Q: What does PBE+D3(BJ) give for Sb<sub>2</sub>STe<sub>2</sub> (R3m) (under 3 GPa pressure)?
A: The lowest optical phonon at the zone centre (negative if imaginary) is 59.31 cm⁻¹.

Q: What does r2SCAN give for ScNbCS (R3m) (uniaxially strained by -2.4% along [0001])?
A: The density of states within about 0.2 eV of the Fermi level is 0.272 states/eV per atom, the mean Fermi velocity is 3.472 10⁵ m/s, the energy relative to the unstrained cell is 6.846 meV/atom and the uniaxial stress, positive in tension is -5.986 GPa.

Task: estimate the HSE06@PBE result for ordered Cd<sub>0.25</sub>Zn<sub>0.75</sub>Se (Pmm2) (+3.6% biaxial strain in (100), no Poisson relaxation).
Answer: calculated smallest direct gap 1.377 eV
When Cd0.25Zn0.75Se (alloy, F-43m) is measured, the band gap is 2.46 eV (film, 15 K, photoluminescence).

Q: What does LDA+SOC give for 1T-TiSe<sub>2</sub> (P-3m1) ((0001) biaxial strain, ε = -2.4%)?
A: The density of states within about 0.2 eV of the Fermi level is 0.346 states/eV per atom and the mean Fermi velocity is 4.637 10⁵ m/s.

Task: estimate the r2SCAN result for Si4GeC2Sn (Cm) (remark: doubtful: it includes the strain energy of another functional's geometry).
Answer: energy relative to the Pm order with 71% unlike pairs 139.3 meV/atom

Q: What does PBEsol give for ordered Ge<sub>0.125</sub>Si<sub>0.875</sub> (R3) ((0001) biaxial strain, ε = +0.8%)?
A: The lattice constant a is 9.470 Å, the lattice constant c is 5.715 Å, the density is 3.022 g/cm³, the mean distance to the nearest neighbour is 2.354 Å, the shortest distance from Si to its first shell of neighbours is 2.339 Å and the longest distance from Si to its first shell of neighbours is 2.434 Å.

Task: estimate the PET-OMat-S (machine-learned potential) result for AuSrH3 (Pm-3m).
Answer: shear modulus (Hill average) 23.49 GPa, Young's modulus (Hill average) 63.66 GPa, elastic constant C11 107.2 GPa, elastic constant C12 56.25 GPa, elastic constant C44 22.25 GPa and Poisson's ratio (Hill average) 0.355

Task: estimate the PBE+D3(BJ)-ATM result for SiC (I-4m2) ((001) biaxial strain, ε = +2%) (remark: doubtful).
Answer: energy relative to the unstrained cell 5.514 meV/atom

Task: estimate the PBEsol result for γ-TiCu (P4/nmm) (+1.5% biaxial strain in (110), no Poisson relaxation).
Answer: density of states within about 0.2 eV of the Fermi level 0.616 states/eV per atom, mean Fermi velocity 3.755 10⁵ m/s, energy relative to the unstrained cell 6.015 meV/atom and mean in-plane stress, positive in tension 4.791 GPa

Task: estimate the r2SCAN result for Sb4SeTe5 (P1) (remark: doubtful: the gap is so narrow that the bands may be inverted).
Answer: electron effective mass 0.20 m_e

Task: estimate the TPSS result for NbMo<sub>2</sub>S<sub>3</sub>Se<sub>3</sub> (P3m1) (+2.25% biaxial strain in (0001), no Poisson relaxation).
Answer: density of states within about 0.2 eV of the Fermi level 0.297 states/eV per atom

Q: What does PBEsol give for HfIr<sub>2</sub> (Fd-3m) (in the HfCo<sub>2</sub> lattice)?
A: The density of states at the Fermi level is 0.664 states/eV per atom.

Task: estimate the LDA result for TiSiO<sub>4</sub> (Cmmm) ((001) biaxial strain, ε = -0.5%).
Answer: volume 8.8 Å³/atom

Task: estimate the LDA result for SnGe3S2Se2 (Pm) (-0.8% biaxial strain in the (001) plane).
Answer: calculated smallest direct gap 0.883 eV

Q: What does r2SCAN give for PtB (P6<sub>3</sub>/mmc) (in the LiB lattice)?
A: The density of states within about 0.2 eV of the Fermi level is 0.337 states/eV per atom and the mean Fermi velocity is 6.816 10⁵ m/s.

Task: estimate the r2SCAN result for orthorhombic ZnSiN2 (Pna21) (+2.4% biaxial strain in the (010) plane).
Answer: volume 10.6 Å³/atom

Q: What does LDA give for Pb6Sn2Se7Te (Pm)?
A: The formation energy is -0.46 eV/atom.

Q: What does PBE give for FePtPdNi (Pmmm)?
A: The longest distance from Pd to its first shell of neighbours is 2.727 Å.

Task: estimate the LDA result for a two-dimensional structure of ordered Mo<sub>0.5</sub>W<sub>0.5</sub>S<sub>2</sub>.
Answer: electron affinity 4.24 eV

Q: What does r2SCAN give for HfSi<sub>2</sub>O<sub>6</sub> (C222)?
A: The density is 3.623 g/cm³, the mean distance to the nearest neighbour is 1.650 Å, the lattice constant a is 5.166 Å, the lattice constant b is 9.826 Å, the lattice constant c is 5.971 Å and the mean distance from the Hf site to its 4 nearest neighbours is 1.935 Å.

Task: estimate the LDA result for MoReS<sub>4</sub> (P-3m1) (under 2 GPa pressure) (remark: doubtful).
Answer: density of states within about 0.4 eV of the Fermi level 0.444 states/eV per atom

Q: What does PW91 give for VN (P-6m2) (on the lattice of TaN)?
A: The calculated band gap is 0.00 eV.
When unstrained VN (NaCl type, Fm-3m) is measured, the band gap is 0 eV (a metal, no gap).

Task: estimate the PBEsol result for ordered W<sub>0.5</sub>Mo<sub>0.5</sub>O<sub>3</sub> (Imma).
Answer: volume 13.9 Å³/atom

Q: What does LDA give for ScCu<sub>2</sub>InO<sub>4</sub> (C2/m) (-4.5% biaxial strain in (010), no Poisson relaxation)?
A: The energy relative to the unstrained cell is 74.83 meV/atom and the mean in-plane stress, positive in tension is -22.84 GPa.

Q: What does PBEsol give for HfZn<sub>2</sub> (Fd-3m) (in the HfW<sub>2</sub> lattice)?
A: The density of states within about 0.2 eV of the Fermi level is 1.179 states/eV per atom.

Q: What does MACE-MPA-0 (machine-learned potential) give for Fe<sub>2</sub>CoNi (Pmmm)?
A: The volume is 11.5 Å³/atom.

Task: estimate the PBE+D3(BJ) result for ReSSe (R3m).
Answer: volume 17.9 Å³/atom

Q: What does optB88-vdW give for V<sub>3</sub>SeI<sub>7</sub> (P6<sub>3</sub>mc) (under 2 GPa pressure)?
A: The calculated band gap is 0.23 eV.

Q: What does r2SCAN give for MgTiSe<sub>3</sub> (Cm)?
A: The mean distance from the Se site to its first shell of neighbours is 2.738 Å.

Q: What does PBEsol give for Hf<sub>2</sub>SnSiO<sub>8</sub> (I-4m2)?
A: The formation energy is -2.84 eV/atom.

Task: estimate the revPBE+D3(BJ) result for a two-dimensional structure of AlBSb<sub>2</sub>.
Answer: electron affinity 3.79 eV

Q: What does rev-vdW-DF2 give for Hf<sub>2</sub>CTe<sub>2</sub> (I4/mmm)?
A: The formation energy is -0.51 eV/atom.